Computed values

Crystal; Space group; Case; Theory; Remark; Result; experimental value
LaCeIr2Ga6; Amm2, orthorhombic; (001)-plane biaxial strain: +1%; HISS; -; "average DOS within approximately ±0.2 eV of the Fermi level 0.511 states/eV per atom; total energy per atom referenced to zero strain 1.243 meV atom⁻¹; average in-plane stress (tensile positive) 1.030 GPa"; -
SrAgZn2Ga; Imm2, orthorhombic; -; HISS; -; average DOS within approximately ±0.2 eV of the Fermi level 0.326 states/eV per atom; -
BaLaAu2Sn2; P-3m1, trigonal; -; HSE06; -; average DOS within approximately ±0.2 eV of the Fermi level 0.507 states/eV per atom; -
Ti2Bi; I4/mmm, tetragonal; (100)-plane biaxial strain: +3%, cell clamped out of plane; PBEsol; -; "average DOS within approximately ±0.2 eV of the Fermi level 1.287 states/eV per atom; total energy per atom referenced to zero strain 24.10 meV atom⁻¹; average in-plane stress (tensile positive) 5.972 GPa"; -
TiWCrC3; P3m1; -; r²SCAN+rVV10; -; "average DOS within approximately ±0.2 eV of the Fermi level 0.276 states/eV per atom; degree of spin polarisation around EF 15.80 %; highest spin magnetic moment among all atomic sites 2.179 μ_B"; -
Ta2Se; P4/nmm, tetragonal; -; r²SCAN+rVV10; -; average DOS within approximately ±0.2 eV of the Fermi level 0.609 states/eV per atom; -
La4CSeS2; P2/m, monoclinic; -; LDA; -; average DOS within approximately ±0.2 eV of the Fermi level 0.375 states/eV per atom; -
CaLi2Zn2; I4/mmm, tetragonal; -; AM05; -; average DOS within approximately ±0.2 eV of the Fermi level 0.509 states/eV per atom; -
VTe2; P-3m1; +3.6% shear strain between [1-100] and [0001]; r²SCAN+D3(BJ); doubtful: the cells may be in different spin or electronic states, so their differences needn't come from the stated change; "average DOS within approximately ±0.2 eV of the Fermi level 0.660 states/eV per atom; Fermi velocity averaged over the Fermi surface 2.593 10⁵ m/s; degree of spin polarisation around EF 69.56 %; highest spin magnetic moment among all atomic sites 1.638 μ_B; total energy per atom referenced to zero strain 0.301 meV atom⁻¹; tangential stress 0.453 GPa"; -
ZnScSe2; P4/mmm, tetragonal; -; MS1; -; "average DOS within approximately ±0.2 eV of the Fermi level 0.402 states/eV per atom; Fermi velocity averaged over the Fermi surface 6.535 10⁵ m/s"; -
Sc2HfSe4; Cmmm, orthorhombic; -; r²SCAN; -; average DOS within approximately ±0.2 eV of the Fermi level 0.480 states/eV per atom; -
MnSi2; P6_222, hexagonal; -; HSE06; -; "average DOS within approximately ±0.2 eV of the Fermi level 0.127 states/eV per atom; degree of spin polarisation around EF 97.69 %; highest spin magnetic moment among all atomic sites 1.375 μ_B"; -
FeCo3Pd2; P2/m, monoclinic; -; PBEsol+SOC; -; "average DOS within approximately ±0.2 eV of the Fermi level 1.036 states/eV per atom; highest spin magnetic moment among all atomic sites 2.673 μ_B; largest single-atom μ_orb (magnitude) 0.085 μ_B"; -
Rh3ZnGa2; P4/mmm, tetragonal; -; PBEsol; -; "average DOS within approximately ±0.2 eV of the Fermi level 0.217 states/eV per atom; Hill-averaged shear modulus GH 93.21 GPa; Young's modulus (Voigt–Reuss–Hill average) 243.7 GPa; elastic stiffness constant C11 319.0 GPa; elastic stiffness constant C12 160.6 GPa; elastic stiffness constant C13 155.8 GPa"; -
Hf2TaC2; R-3m, rhombohedral; -; r²SCAN; -; "average DOS within approximately ±0.2 eV of the Fermi level 0.661 states/eV per atom; intraband plasma frequency ωp (isotropic average) 3.674 eV; Drude ħω_p (ab-plane component) 3.588 eV; Drude plasma frequency for light polarized along c 3.841 eV; ρ0λ averaged over transport directions 11.73 10⁻¹⁶ Ω m²; ρλ perpendicular to the c-axis 11.13 10⁻¹⁶ Ω m²"; -
YCu4Zn2; I4/mmm, tetragonal; (001)-plane biaxial strain: +2.25%; HSE06; -; "average DOS within approximately ±0.2 eV of the Fermi level 0.397 states/eV per atom; total energy per atom referenced to zero strain 9.393 meV atom⁻¹; average in-plane stress (tensile positive) 4.121 GPa"; -
SrMgLa2; Fm-3m; -; PBEsol; -; "average DOS within approximately ±0.2 eV of the Fermi level 1.030 states/eV per atom; Fermi velocity averaged over the Fermi surface 3.268 10⁵ m/s; Hill-averaged shear modulus GH 12.59 GPa; Young's modulus (Voigt–Reuss–Hill average) 32.73 GPa; elastic stiffness constant C11 31.44 GPa; elastic stiffness constant C12 25.11 GPa"; -
Sr2Cu2GeSi; P4mm, tetragonal; -; optB86b-vdW; -; average DOS within approximately ±0.2 eV of the Fermi level 0.502 states/eV per atom; -
Mo4AlPt3; Amm2, orthorhombic; -; PBEsol; -; "average DOS within approximately ±0.2 eV of the Fermi level 0.617 states/eV per atom; Hill-averaged shear modulus GH 104.1 GPa; Young's modulus (Voigt–Reuss–Hill average) 276.5 GPa; Hill-averaged Poisson ratio 0.328; aggregate compressional wave velocity VP 5.415 km/s; shear sound speed (polycrystalline) 2.741 km/s"; -
LaTi2Zn; P4/mmm, tetragonal; -; optB88-vdW; doubtful; average DOS within approximately ±0.2 eV of the Fermi level 0.914 states/eV per atom; -
TiTaCo2Si2; Amm2, orthorhombic; (010)-plane biaxial strain: -3.6%, cell clamped out of plane; r²SCAN+SOC; -; "average DOS within approximately ±0.2 eV of the Fermi level 0.645 states/eV per atom; total energy per atom referenced to zero strain 46.97 meV atom⁻¹; average in-plane stress (tensile positive) -17.52 GPa"; -
HfNbPd4; Pmmm, orthorhombic; fixed TaNbPd4 cell; PBEsol; -; "average DOS within approximately ±0.2 eV of the Fermi level 0.622 states/eV per atom; intraband plasma frequency ωp (isotropic average) 5.311 eV; ρ0λ averaged over transport directions 9.507 10⁻¹⁶ Ω m²"; -
L12 Fe3Pt; -; (111)-plane biaxial strain: +1.5%; SCAN; -; "average DOS within approximately ±0.2 eV of the Fermi level 0.690 states/eV per atom; Fermi velocity averaged over the Fermi surface 3.656 10⁵ m/s; degree of spin polarisation around EF -67.34 %; highest spin magnetic moment among all atomic sites 3.039 μ_B"; unstrained Fe3Pt (Pm-3m): ordered moment 2.7 μB (for Fe)
In2SbAlAs4; R3m, rhombohedral; -; PBEsol; -; average DOS within approximately ±0.2 eV of the Fermi level 0.142 states/eV per atom; -